Computed values

Task: estimate the r2SCAN+D3(BJ) result for HfSeTe (#156) (remark: without LO-TO splitting).
Answer: highest optical phonon frequency at Γ 205 cm-1

Q: What does MACE-MPA-0 (machine-learned potential) give for indium monophosphide (InP) (sheared by +1.8% between the [001] and [110] axes) (remark: without LO-TO splitting)?
A: The highest optical phonon frequency at Γ is 284 cm-1.
Measurements on unstrained InP (zinc blende (B3), F-43m) find a highest zone-centre phonon of 306.9 cm⁻¹ (confocal micro-Raman).

Q: What does r2SCAN+D3(BJ) give for In2Al4P5As (#156) (remark: without LO-TO splitting)?
A: The highest optical phonon frequency at Γ is 476 cm-1.

Task: estimate the r²SCAN result for MgHg3ZnS5 (R3m) (remark: without LO-TO splitting).
Answer: highest optical phonon frequency at Γ 373 cm-1

Q: What does r²SCAN give for Ag3Tl2BiO6 (#12) (+1.6% (100) biaxial strain) (remark: without LO-TO splitting)?
A: The highest optical phonon frequency at Γ is 528 cm-1.

Task: estimate the GGA-PBEsol result for Sr2AgSi (Amm2) (remark: without LO-TO splitting).
Answer: highest optical phonon frequency at Γ 267 cm-1

Task: estimate the r²SCAN result for BiCuO2 (#194) (remark: without LO-TO splitting).
Answer: highest optical phonon frequency at Γ 693 cm-1

Task: estimate the rVV10 result for CaMgSbI (#166) (remark: without LO-TO splitting).
Answer: highest optical phonon frequency at Γ 248 cm-1

Task: estimate the SevenNet-l3i5 (machine-learned potential) result for MgCdPb2N4 (#82) (remark: without LO-TO splitting).
Answer: highest optical phonon frequency at Γ 491 cm-1

Task: estimate the MACE-MPA-0 (machine-learned potential) result for Rb2TlAsO4 (#44) (remark: without LO-TO splitting).
Answer: highest optical phonon frequency at Γ 750 cm-1

Q: What does MEAM (force field) give for Pd4Ni (#139) (under uniaxial strain of -2% in the [110] direction) (remark: without LO-TO splitting)?
A: The highest optical phonon frequency at Γ is 227 cm-1.

Task: estimate the r2SCAN+rVV10 result for MoTeS4 (#10) (+1% (100) biaxial strain) (remark: without LO-TO splitting).
Answer: highest optical phonon frequency at Γ 311 cm-1

Q: What does LDA give for LiN3 (R-3m) (remark: without LO-TO splitting)?
A: The highest optical phonon frequency at Γ is 2272 cm-1.
In experiments on LiN3 (C2/m), the highest zone-centre phonon is 2092 cm⁻¹ (infrared-active asymmetric azide stretch).

Task: estimate the PET-OMAD-S (machine-learned potential) result for Ca2Ag (#139) (remark: without LO-TO splitting).
Answer: highest optical phonon frequency at Γ 172 cm-1

Q: What does r²SCAN give for palmierite-type Ba3Nb2O8 (#166) (-2.4% (0001) biaxial strain) (remark: without LO-TO splitting)?
A: The highest optical phonon frequency at Γ is 862 cm-1.

Q: What does MACE-MPA-0 (machine-learned potential) give for TiFe2Ga (Fm-3m) (remark: without LO-TO splitting)?
A: The highest optical phonon frequency at Γ is 248 cm-1.

Task: estimate the PET-OMat-S (machine-learned potential) result for cesium hexachloroplutonate(IV) (Cs2PuCl6) (#164) (+1.6% (11-20) biaxial strain) (remark: without LO-TO splitting).
Answer: highest optical phonon frequency at Γ 279 cm-1

Task: estimate the PET-OMAD-S (machine-learned potential) result for La2ZrScGe2 (Immm) (remark: without LO-TO splitting).
Answer: highest optical phonon frequency at Γ 232 cm-1

Task: estimate the PET-OMAD-S+D3(BJ) (machine-learned potential) result for MgZn4O5 (R3m) (remark: without LO-TO splitting).
Answer: highest optical phonon frequency at Γ 614 cm-1

Q: What does HSE06+D3 give for LuScS2BrCl (Pmm2) (remark: without LO-TO splitting)?
A: The highest optical phonon frequency at Γ is 338 cm-1.

Task: estimate the GGA-PBEsol result for ScZr2Al (#123) (remark: without LO-TO splitting).
Answer: highest optical phonon frequency at Γ 287 cm-1

Task: estimate the PET-MAD-S 1.6 (machine-learned potential) result for Ti2Ge (I4/mcm) (remark: without LO-TO splitting).
Answer: highest optical phonon frequency at Γ 328 cm-1

Q: What does r²SCAN give for AgCo4Sn (#216) (remark: doubtful; without LO-TO splitting)?
A: The highest optical phonon frequency at Γ is 324 cm-1.

Q: What does r²SCAN give for La2IrAg (P4/mmm) (remark: without LO-TO splitting)?
A: The highest optical phonon frequency at Γ is 147 cm-1.